## PbFe2TiO6 (R3)
DFT (PBEsol) results
lattice constant a: 5.256 Å
lattice constant c: 14.03 Å
density: 6.867 g/cm³
mean distance to the nearest neighbour: 1.982 Å

## PtHfS4 (#10), under biaxial strain of +0.75% in the (100) plane
PBE+D3(BJ) results
lattice constant a: 5.586 Å
lattice constant b: 3.623 Å
lattice constant c: 5.927 Å
density: 6.952 g/cm³
mean distance to the nearest neighbour: 2.449 Å
shortest distance from Pt to its first shell of neighbours: 2.423 Å

## TiZrHf3N5 (#44), under biaxial strain of -0.75% in the (001) plane
r2SCAN meta-GGA results
lattice constant a: 3.147 Å
lattice constant b: 4.452 Å
lattice constant c: 15.95 Å
density: 11.07 g/cm³
mean distance to the nearest neighbour: 2.213 Å
shortest distance from Zr to its first shell of neighbours: 2.226 Å

## kesterite copper zinc tin selenide, under biaxial strain of -1.2% in the (001) plane
DFT (PBEsol) results
lattice constant a: 5.598 Å
lattice constant c: 11.50 Å
density: 5.778 g/cm³
mean distance to the nearest neighbour: 2.416 Å
shortest distance from Sn to its first shell of neighbours: 2.582 Å
longest distance from Sn to its first shell of neighbours: 2.582 Å
experimental value: unstrained Cu2ZnSnSe4 (I-4): a = 5.693 Å (neutron powder diffraction); unstrained Cu2ZnSnSe4 (tetragonal, I-4): density 5.689 g/cm³